{"formula": "CoRh", "sg": "No. 12", "case": "in the unit cell of RuRh", "xc": "DFT (PBEsol)", "net moment [μB per atom]": 1.24}
{"formula": "TiAuLi2", "sg": "P4/mmm", "case": "on the lattice of TiAuCu2", "xc": "DFT (PBEsol)", "net moment [μB per atom]": 0.32}
{"formula": "face-centered cubic Co", "xc": "WC", "net moment [μB per atom]": 1.63, "lab value": "saturation moment per atom 1.7 μB (fcc, bulk phase value)"}
{"formula": "Mn3CuZn4", "sg": "Im-3m", "xc": "DFT-LDA", "net moment [μB per atom]": 0.00}
{"formula": "Mg3Co3MnO8", "sg": "R-3m", "xc": "r2SCAN meta-GGA", "net moment [μB per atom]": 0.40}
{"formula": "Fe6PtNi", "sg": "No. 123", "xc": "WC", "net moment [μB per atom]": 2.15}
{"formula": "NdFeNi4", "sg": "P-6m2", "case": "-3.6% uniaxial strain along [0001], other dimensions held", "xc": "DFT (PBEsol)", "net moment [μB per atom]": 1.07, "lab value": "unstrained NdFeNi4 (P6/mmm): saturation moment per atom 0.895 μB"}
{"formula": "cubic MgTi2O4", "xc": "DFT (PBEsol)", "remark": "doubtful", "net moment [μB per atom]": 0.04}
{"formula": "SrBaRhO4", "sg": "No. 107", "case": "in the unit cell of SrPbRhO4", "xc": "DFT (PBE)", "remark": "doubtful", "net moment [μB per atom]": 0.09}
{"formula": "CoNi5O6", "sg": "No. 164", "xc": "SCAN", "net moment [μB per atom]": 0.08}
{"formula": "1T-VTe2", "xc": "HSE06 hybrid DFT", "net moment [μB per atom]": 0.51}
{"formula": "TaMnB4", "sg": "R3m", "case": "-1% biaxial strain in the (0001) plane", "xc": "DFT (PBEsol)", "net moment [μB per atom]": 0.20}
{"formula": "cubic perovskite SrFeO3", "sg": "No. 221", "xc": "DFT-LDA", "net moment [μB per atom]": 0.68, "lab value": "saturation moment per atom 0.7 μB (in a saturating field, 4 K, pulsed-field magnetization along [111])"}
{"formula": "clinopyroxene CaCoSi2O6", "case": "uniaxial strain ε = -1% along [010]", "xc": "PBEsol+U", "net moment [μB per atom]": 0.30}
{"formula": "CdMnTi2O6", "sg": "No. 146", "case": "ε_biax = +1.5% in the (0001) plane", "xc": "LDA+U", "net moment [μB per atom]": 0.50}
{"formula": "Fe2CoNi2", "sg": "R-3m", "case": "-1.5% biaxial strain in the (0001) plane", "xc": "DFT (PBEsol)", "net moment [μB per atom]": 1.51}
{"formula": "TiNiAl", "sg": "No. 38", "xc": "DFT-LDA", "net moment [μB per atom]": 0.10}
{"formula": "Fe20Pd3As6", "sg": "No. 225", "xc": "DFT (PBE)", "net moment [μB per atom]": 1.58}
{"formula": "MnFe3", "sg": "No. 65", "xc": "DFT (PBE)", "net moment [μB per atom]": 1.84}
{"formula": "CdMn3Se4", "sg": "No. 156", "case": "ε_biax = +0.8% in the (0001) plane", "xc": "PBE0", "net moment [μB per atom]": 1.88}
{"formula": "BaNiGe", "sg": "Pnma", "xc": "DFT (PBE)", "net moment [μB per atom]": 0.00}
{"formula": "TiAg", "sg": "No. 221", "case": "in the unit cell of MgAg", "xc": "DFT (PBE)", "net moment [μB per atom]": 0.55}
{"formula": "FeSi", "sg": "Fm-3m", "xc": "DFT-LDA", "remark": "not the ground state", "net moment [μB per atom]": 0.00, "lab value": "FeSi (phase not stated): saturation moment per atom 0.1 μB (5 K, disordered alloy, per Fe atom, magnetisation measurements)"}
{"formula": "Cd4FeGaO7", "sg": "No. 194", "xc": "r2SCAN meta-GGA", "net moment [μB per atom]": 0.39}